Mg2Cd2HgSeTe4 [Cm], (010) in-plane biaxial strain of -2%; hybrid DFT (HSE06); computed bandgap energy: 1.57 eV
ThO2 [Fm-3m], at 12 GPa; mTASK; computed bandgap energy: 6.16 eV; vs measured: ThO2 (fluorite (cubic), Fm-3m) at ambient pressure: band gap = 5.4 eV (single crystal, spectroscopic ellipsometry)
CaPtZn2 [P4/mmm]; hybrid DFT (HSE06); density of states within about 0.2 eV of the Fermi energy: 0.356 states/eV per atom; VRH shear modulus G: 26.55 GPa; Young's modulus E in the Hill approximation: 70.79 GPa; C11: 102.1 GPa; C12: 68.80 GPa; C13: 49.16 GPa
MnP-type nickel monosilicide [Pnma], (100) in-plane biaxial strain of +2%; PET-OMAD-S (machine-learned potential); lowest optical phonon frequency at Γ (imaginary shown as negative): 137.5 1/cm
HfSe [I41md]; hybrid DFT (HSE06); atomic volume: 19.2 Å³/atom
Ba2MgS2BrCl [I4mm]; MS1; average electron effective mass: 0.77 m₀
GaGePb [R-3m]; hybrid DFT (HSE06); density of states within about 0.2 eV of the Fermi energy: 0.272 states/eV per atom
Ag4Zn2Al [I4/mmm]; DFT (PBEsol); E_form: 0.00 eV per atom